crystal	symmetry	system	observed	method	theoretical band gap [eV]
ZnIn2	#140	(101) slab, 4.3 Å film	-	LDA	0.00
6R-TaSe2	R3m	sheet, 4 layers	bulk TaSe2 (P63/mmc): band gap = 0 eV (a metal, no gap)	r2SCAN	0.00
ferroelectric lithium niobate	#161	(11-20) slab, 7.7 Å film	bulk LiNbO3 (R3c): band gap = 4.0 eV (approximate)	HSE06	4.01
β-silicon nitride	-	(0001) slab, 5.8 Å film	bulk Si3N4 (amorphous): band gap = 5.0 eV (298 K)	HSE06	3.61
Li2AgPd	#225	(110) slab, 4.2 Å film	-	PBE	0.00
NaO	P-62m	-	-	PBEsol	1.82
CdPSe3	#148	two-dimensional (2D) nanosheet, 1 layer	bulk CdPSe3 (rhombohedral, R-3): band gap = 2.28 eV	LDA	1.21
CdZn2Te3	#156	-	-	HSE06@PBE	1.46
beta-InGaO3	-	(100) slab, 12.7 Å film	bulk InGaO3 (β-Ga2O3 type, C2/m): band gap = 3.3 eV (approximate)	LDA	1.71
CsTlSnF6	P3m1	-	-	HSE06@PBE	6.32
InBGa4Al6Sb12	#8	-	-	HSE06@PBE	1.35
WMoS2Se2	#8	two-dimensional (2D) nanosheet, 1 layer	WMoS2Se2 (alloy, P63/mmc): optical gap = 1.74 eV (nanostructure, UV-Vis absorbance)	HSE06@PBE	2.07
Ge2STe	#8	(010) slab, 12.1 Å film	-	r2SCAN	1.08
Zr2S2TeSe	-	sheet	-	PBE	0.24
WMo	#74	(001) slab, 13.5 Å film	-	PBEsol	0.00
TiP-type ZrAs	P63/mmc	(11-20) surface, 5.7 Å film	bulk ZrAs (P63/mmc): band gap = 0 eV (metallic, no gap)	LDA	0.00